First-principles data

| Formula | Symmetry | Case | Theory | Remark | Result | expt. |
|---|---|---|---|---|---|---|
| Ni5Ir | No. 65 | -2.25% biaxial strain in the (010) plane | SevenNet-l3i5 (machine-learned potential) | without LO-TO splitting | highest zone-center phonon frequency 284 cm⁻¹ | - |
| CdPb3Te4 | No. 12 | - | AM05 | - | calculated smallest direct gap 0.973 eV | - |
| ScSbS2 | No. 15 | - | GGA-PBEsol | - | bulk modulus 64 GPa | - |
| Ga2InBAs4 | No. 25 | - | TASK | - | hole mass (harmonic mean over directions) 0.145 m_e | - |
| AuAg3Te2 | No. 155 | - | LDA | doubtful: it includes the strain energy of another functional's geometry | formation energy 0.2 eV per atom | - |
| In3Zn2 | No. 164 | - | r²SCAN | - | resistivity times mean free path, ρλ (along c) 7.901 10⁻¹⁶ Ω m² | - |
| NiAs-type BaO | P63/mmc | - | rigid-ion Morse (force field) | without LO-TO splitting | highest zone-center phonon frequency 464 cm⁻¹ | BaO (Fm-3m): highest zone-centre phonon = 146 cm⁻¹ (infrared TO mode) |
| WV2Ta3 | No. 65 | - | r²SCAN | - | density of states within about 0.2 eV of the Fermi level 1.250 states/eV per atom | - |
| AlGaSnI6 | R3 | - | PBEsol+D3(BJ) | - | calculated band gap 2.1 eV | - |
| CuFr4Br3 | No. 65 | - | r²SCAN | - | formation energy -1.4 eV per atom | - |
| Sc3GaN4 | Pmmm | - | r²SCAN | - | formation energy -1.7 eV per atom | - |
| SrOBr | C2/m | at 1.5 GPa | LDA | - | calculated band gap 2.3 eV | - |
| LaGeAl | No. 187 | - | LDA | - | formation energy -0.7 eV per atom | - |
| AlB3N2As2 | No. 35 | - | r²SCAN | - | volume 11 Å³ per atom | - |
| reidite (ZrSiO4) | I41/a | +2.4% biaxial strain in the (001) plane, other dimensions held | rigid-ion Morse (force field) | without LO-TO splitting | highest zone-center phonon frequency 857 cm⁻¹ | unstrained ZrSiO4 (I41/a): highest zone-centre phonon = 887 cm⁻¹ (298 K, Raman) |
| MgRh | No. 166 | - | r²SCAN | - | elastic Debye temperature 414.4 K | - |
| InScN2 | No. 141 | - | LDA | - | volume 12 Å³ per atom | - |
| Al3GaIn2N6 | No. 156 | - | PET-OMat-S (machine-learned potential) | - | bulk modulus 156 GPa | - |
| SnPtSeS2 | No. 12 | -2.25% biaxial strain in the (010) plane, other dimensions held | rVV10 | - | lowest optical phonon at the zone centre (negative if imaginary) 26.85 cm⁻¹ | - |
| AlInCdO4 | No. 74 | - | r²SCAN | - | calculated smallest direct gap 2.052 eV | - |
| NbSiAs | P4/nmm | on the lattice of NbSiSb | r²SCAN | - | mean distance to the nearest neighbour 2.710 Å; mean distance from the As site to its 9 nearest neighbours 3.026 Å | - |
| TaTi2N3 | P63mc | - | GGA-PBEsol | - | lowest optical phonon at the zone centre (negative if imaginary) 25.30 cm⁻¹ | - |
| Cu5Au3 | No. 65 | - | SCAN | doubtful: it includes the strain energy of another functional's geometry | formation energy -0.1 eV per atom | - |
| AgTi4C2Sb | No. 187 | - | r²SCAN | - | formation energy -0.7 eV per atom | - |